Simulation summary

cobalt(II) bromide (CoBr2) (space group P-3m1), based on the r²SCAN-rVV10 crystal structure
functional: DFT-HSE06
remark: on the structure from r²SCAN+rVV10
electronic permittivity: 4.09

rock-salt KCl (space group Fm-3m)
functional: revPBE
electronic permittivity: 2.17
experiment: electronic permittivity 2.1 (NaCl type, infrared reflectivity oscillator fit)

distorted-rutile niobium dioxide (space group I4_1/a)
functional: DFT-PBEsol
electronic permittivity: 14.5
experiment: electronic permittivity 7.4 (low-temperature tetragonal, along c, 298 K, IR reflectance oscillator fit)

rutile MgF2 (space group P42/mnm)
functional: HSE06+D3
electronic permittivity: 1.92
experiment: electronic permittivity 1.91 (rutile)

strontium yttrium tantalate (Sr2YTaO6) (space group P2_1/c)
functional: BLYP
electronic permittivity: 4.26

rutile titanium dioxide (space group P4_2/mnm)
functional: r²SCANh
electronic permittivity: 6.35
experiment: electronic permittivity 7.37 (rutile, weighted mean over directions)

antifluorite magnesium stannide (space group Fm-3m), at the r²SCAN equilibrium geometry
functional: r²SCAN with independent particles and G0W0's gap
electronic permittivity: 15.1
experiment: electronic permittivity 15.5

rock-salt RbI (space group Fm-3m), on the r2SCAN+rVV10 structure
functional: r²SCAN+rVV10 with independent particles and HSE06's gap
electronic permittivity: 2.88
experiment: electronic permittivity 2.6 (square of refractive index)

indium arsenide (InAs), based on the r²SCAN-rVV10 crystal structure
functional: DFT-HSE06
remark: on the structure from r²SCAN+rVV10
electronic permittivity: 11.9
experiment: electronic permittivity 11.8 (single crystal, low-frequency limit of interband (electronic) response)

terbium orthoferrite (TbFeO3) (space group Pnma)
functional: HSEsol
electronic permittivity: 5.08
experiment: electronic permittivity 4.79 (orthorhombic perovskite, single crystal, along b, 300 K, infrared reflectivity fit)

green phase Er211
functional: revPBE
electronic permittivity: 6.22

barium zinc fluoride (BaZnF4) (space group Cmc2_1)
functional: r²SCAN0
electronic permittivity: 2.27